Calculated properties

## Ga₄Al₃As₇ [No. 8], Cm-ordered, unlike-pair fraction 48%
PBEsol results
calculated minimum direct band gap: 1.004 eV

## NaCl-type rubidium iodide, P = 0.5 GPa
GW (G₀W₀@LDA) results
calculated bandgap: 5.9 eV
measured: RbI (rocksalt, Fm-3m) at ambient pressure: band gap = 6.1 eV

## Mo3Mn3IrPt [Pm], +1.5% biaxial strain in the (001) plane
PET-OMat-S (machine-learned potential) results
strain-induced change in total energy: 7.079 meV/atom
direction-averaged in-plane stress σip (positive for tension): 4.616 GPa

## Cd₂Sc₂InGaO₈ [No. 12], under biaxial strain of -2% in the (010) plane
PBE results
longest O bond length in the first coordination shell: 2.212 Å
perpendicular strain ε⊥ along the (010) normal: 1.760 %

## TaSbO₅ [No. 26]
PBEsol results
arithmetic mean of the Voigt and Reuss shear moduli: 67.49 GPa
E_VRH: 181.6 GPa
Poisson's ratio (Hill): 0.345
longitudinal sound velocity vl (polycrystalline): 6.592 km s⁻¹
vt (polycrystal): 3.203 km s⁻¹

## MoRu₁₁ [No. 155], -0.5% uniaxial deformation along [11̄00]
GFN1-xTB (tight binding) results
volume: 14 Å³/atom

## TiPtS₄ [No. 10], P = 6 GPa
PBE results
calculated bandgap: 0.0 eV

## CuAu-ordered AlGaAs2 [P-4m2], +1% uniaxial strain along [100]
PET-OMAD-S+D3(BJ) (machine-learned potential) results
strain-induced change in total energy: 0.685 meV/atom
uniaxial tensile stress (negative in compression): 0.981 GPa

## SnSb [P6/mmm], at 1.5 GPa
r2SCAN results
relative volume variation: -2.604 %

## Cs₂SnCdCl₆ [No. 123]
MACE-MPA-0 (machine-learned potential) results
remark: without LO-TO splitting
top zone-centre optical mode: 234 cm-1

## Al2PAs [R3m]
SevenNet-l3i5 (machine-learned potential) results
remark: without LO-TO splitting
top zone-centre optical mode: 401 cm-1

## SnSi₅C₆ [No. 156], under biaxial strain of +0.75% in the (0001) plane
GFN1-xTB (tight binding) results
volume: 12 Å³/atom

## ScV₂N₂I [No. 187]
AM05 results
volume: 14 Å³/atom

## rock-salt indium arsenide
PBEsol results
bulk modulus B: 73 GPa
measured: bulk modulus = 40.6 GPa (6-coordinate, high-pressure phase)

## ordered WS₀.₅Se₁.₅, 2D sheet
r2SCAN results
electron effective mass m*: 0.33 mₑ

## InGaAl₂Sb₄ [No. 111]
MACE-MPA-0+D3(BJ) (machine-learned potential) results
arithmetic mean of the Voigt and Reuss shear moduli: 22.69 GPa
E_VRH: 59.74 GPa
C11: 73.45 GPa
C12: 46.12 GPa
C13: 44.86 GPa
C33: 70.36 GPa

## strontium magnesium tungstate [No. 87], -0.5% uniaxial deformation along [001]
LDA results
electron effective mass m*: 1.10 mₑ

## ordered Zr₀.₅Ti₀.₅O₂ [No. 65], under biaxial strain of +1.6% in the (100) plane, other dimensions fixed
PBEsol results
lowest zone-center optical phonon frequency (negative if imaginary): -245.8 cm-1

## ordered Bi₂Se₀.₅Te₂.₅, 2D sheet, uniaxially strained in-plane by +3.6%, normal to a shortest lattice vector
PBE results
calculated bandgap: 0.6 eV

## B₄N₃As [No. 25]
PBEsol results
E_form: -0.5 eV atom⁻¹

## GaAlSb2 [Cm], +0.8% biaxial strain in the (001) plane
LDA results
volume: 29 Å³/atom

## B₂NSb [No. 38]
PBE+D3(BJ) results
crystal density: 4.828 g/cc
average nearest-neighbor distance ⟨dNN⟩: 1.632 Å
lattice parameter a: 2.876 Å
cell parameter along the b axis: 6.505 Å
unit-cell edge length c: 5.786 Å
average distance from the Sb site to its 3 nearest neighbors: 2.150 Å

## Ba₄TiCr₃O₁₂ [No. 65]
PBE+U results
net magnetization: 0.3 μ_B/atom

## In₆AlP₄As₃ [No. 160], +1% uniaxial deformation along [0001]
GFN1-xTB (tight binding) results
volume: 26 Å³/atom